Computed values

formula & space group & measured & method & result \\
\hline
Co2FeCd & P4/mmm & - & MACE-MPA-0 (machine-learned potential) & compression modulus 144 GPa \\
tetragonal Ge5 Si4 Sn1 & I-4 & - & GLLB-SC & mh* (harmonic average over directions) 0.143 m_0 \\
tetragonal Ca1 Hf2 O6 Pb1 & P4/mmm & - & PBE & atomic volume 14.0 Å^3/atom \\
AgNa3O2 & R-3m & - & PBEsol & elastic tensor component C11 54.23 GPa; elastic tensor component C12 33.59 GPa; elastic tensor component C13 29.48 GPa; elastic tensor component C33 42.46 GPa; elastic tensor component C44 1.42 GPa \\
hexagonal Co1 Ta1 & P-6m2 & - & r2SCAN & magnetic moment per atom 0.66 μB/atom \\
trigonal C1 N1 Ta1 Zr1 & P3m1 & - & PBE & density of states within about 0.2 eV of the Fermi energy 0.218 states/eV per atom; Fermi velocity averaged over the Fermi surface 5.326 10⁵ m/s \\
cubic GeTe & - & volume 26.81 Å³/atom (diffraction) & LDA & atomic volume 25.5 Å^3/atom \\
cubic O4 Si1 Sn1 & F-43m & - & MACE-MPA-0 (machine-learned potential) & atomic volume 22.9 Å^3/atom \\